Computed values

1. TaPt2S3TeSe2 in Cm: HSE06+D3(BJ) volume 19.8 Å³ per atom
2. Hf3MoSi2 in P2/m: HSE06 volume 17.5 Å³ per atom
3. MgMnAl in Pmmm: N12 volume 17.3 Å³ per atom
4. MgHg3SeTe3 in R3m: HISS volume 32.8 Å³ per atom
5. GaAl2BN4 in I-42m, -2% biaxial strain in the (001) plane: PET-OMAD-S (machine-learned potential) volume 9.2 Å³ per atom
6. RuSn in P6_3/mmc: HSE06 volume 19.4 Å³ per atom
7. CuCd2GaSe4 in I-4, -2.4% biaxial strain in the (110) plane: r2SCAN volume 24.4 Å³ per atom
8. Zr2PdAu3Al2 in P3m1: r2SCAN volume 18.1 Å³ per atom
9. LiLaYC3O9F in P3m1: PBEsol volume 11.0 Å³ per atom
10. TiRuCoGa in F-43m: BEEF-vdW volume 13.4 Å³ per atom
11. gamma-CuTi-type TiAg: optB88-vdW volume 17.2 Å³ per atom [expt.: TiAg (P4/mmm): volume 17.17 Å³/atom (diffraction)]
12. K2TiCl2I4 in C2/m: PET-OMat-S+D3(BJ) (machine-learned potential) volume 33.9 Å³ per atom
13. Zn2Cd3S3Te2 in R3m: HSE06 volume 26.9 Å³ per atom
14. Ba2Au4ZnGaIn2 in C222, +2% biaxial strain in the (001) plane: PBEsol volume 24.1 Å³ per atom
15. Y2LuAlO6 in R-3, ε_biax = -1% in the (10-10) plane: SevenNet-l3i5+D3(BJ) (machine-learned potential) volume 11.9 Å³ per atom
16. ScTaO4 in C2/c: HSE06 volume 11.0 Å³ per atom